Compound, Space group, Case, Theory, Remark, Result, observed
B2NAs, P-4m2, "ε_[001] = -0.8%, uniaxial", PBEsol, -, average volume per atom 9.4 Å3/atom, -
Pd5Sr, P6/mmm, -, vdW-DF-cx, -, average volume per atom 18.2 Å3/atom, volume = 18.66 Å³/atom (diffraction)
Bi4SSeTe4, Pm, -, HSE06+D3(BJ), -, computed direct band gap 1.176 eV, -
Cu2GeS2Se, Imm2, -, MACE-MPA-0 (machine-learned potential), without LO-TO splitting, highest optical phonon frequency at Γ 328 cm-1, -
ZnNa2O2, I4/mmm, -, r2SCAN+D3(BJ), -, computed energy band gap 2.18 eV, -
Hf2ZrVN4, P4mm, -, r2SCAN+SOC, not the ground state, net magnetization 0.01 μB per atom, -
Ni2Co2Cr, C2/m, -, MEAM (force field), -, incompressibility 199 GPa, -
ZnPdAs, F-43m, -, mBEEF, -, density of states within about 0.4 eV of the Fermi energy 0.325 states/eV per atom, -
laitakarite (Bi4Se3), -, "ε_[1-100] = -3%, uniaxial", MACE-MPA-0+D3(BJ) (machine-learned potential), -, lowest Γ-point phonon frequency excluding acoustic modes (imaginary reported as negative) 33.73 cm-1, -
SrBeSi2As4, I-4, -, PET-MAD-S 1.6 (machine-learned potential), -, lowest Γ-point phonon frequency excluding acoustic modes (imaginary reported as negative) 48.33 cm-1, -
Al3AgBa, I4mm, -, PET-OMAD-S (machine-learned potential), -, shear modulus (VRH average) 29.37 GPa; E_VRH 74.90 GPa; stiffness matrix element C11 95.29 GPa; stiffness matrix element C12 24.22 GPa; stiffness matrix element C13 46.34 GPa; stiffness matrix element C33 74.90 GPa, -
Ga2BNSb2, Imm2, -, HSE06, without LO-TO splitting, highest optical phonon frequency at Γ 983 cm-1, -
CaBaPF, P4/nmm, -, DD-PBE0, -, computed energy band gap 2.86 eV, -
chalcopyrite AgGaSe2, I-42d, at 6 GPa, B3PW91, -, average volume per atom 23.1 Å3/atom, AgGaSe2 (I-42d) at ambient pressure: volume = 24.42 Å³/atom (diffraction)
calcium scandium oxide (CaSc2O4), Fd-3m, -, r²SCAN, -, hole effective mass (harmonic mean over directions) 1.573 m_0, -
ordered W0.25Mo0.75Ru, P-6m2, -, HSE06, -, computed energy band gap 0.00 eV, -